Simulation summary

Task: estimate the GGA-PBEsol result for CaZrNi4Ge4 (C2/m) (+1% biaxial strain in the (100) plane).
Answer: density of states N(E) averaged over approximately E$_{F}$ ± 0.2 eV 0.664 states/eV per atom, strain energy E$_{s}$ 1.088 meV atom⁻¹ and average in-plane normal stress (+ tensile, − compressive) 1.349 GPa

Q: What does GGA-PBEsol give for Ru$_{6}$GaSn (P$\bar{6}$m2)?
A: The density of states N(E) averaged over approximately E$_{F}$ ± 0.2 eV is 1.459 states/eV per atom, the spin polarization near the Fermi level is 2.81 % and the largest local spin magnetic moment μ$_{spin}$ is 0.246 μB.

Task: estimate the AM05 result for nickel (I4/mmm) (P = 2 GPa).
Answer: density of states N(E) averaged over approximately E$_{F}$ ± 0.2 eV 1.465 states/eV per atom, ⟨v$_{F}$⟩ 3.072 10⁵ m/s, spin polarization near the Fermi level -67.21 % and largest local spin magnetic moment μ$_{spin}$ 0.588 μB
As measured, Ni (Fm-3m) at ambient pressure has an ordered moment of 0.62 μB (for Ni, neutron scattering).

Task: estimate the GGA-PBEsol result for RhCo (P$\bar{3}$m1).
Answer: density of states N(E) averaged over approximately E$_{F}$ ± 0.2 eV 1.366 states/eV per atom, spin polarization near the Fermi level -20.79 % and largest local spin magnetic moment μ$_{spin}$ 1.815 μB

Q: What does r²SCAN give for titanium aluminide (Cmmm) (lattice fixed to that of MoAl)?
A: The density of states N(E) averaged over approximately E$_{F}$ ± 0.2 eV is 0.968 states/eV per atom.

Q: What does r²SCAN give for PdAuGe$_{2}$ (Pmn2$_{1}$)?
A: The density of states N(E) averaged over approximately E$_{F}$ ± 0.2 eV is 0.370 states/eV per atom.

Q: What does DFT-LDA give for Hf$_{2}$ZrTi$_{2}$N$_{5}$ (R3m) ((0001)-plane biaxial strain: +0.75%)?
A: The density of states N(E) averaged over approximately E$_{F}$ ± 0.2 eV is 0.340 states/eV per atom, the strain energy E$_{s}$ is 1.837 meV atom⁻¹ and the average in-plane normal stress (+ tensile, − compressive) is 3.827 GPa.

Q: What does WC give for a sheet of MoReS4?
A: The density of states N(E) averaged over approximately E$_{F}$ ± 0.2 eV is 0.513 states/eV per atom.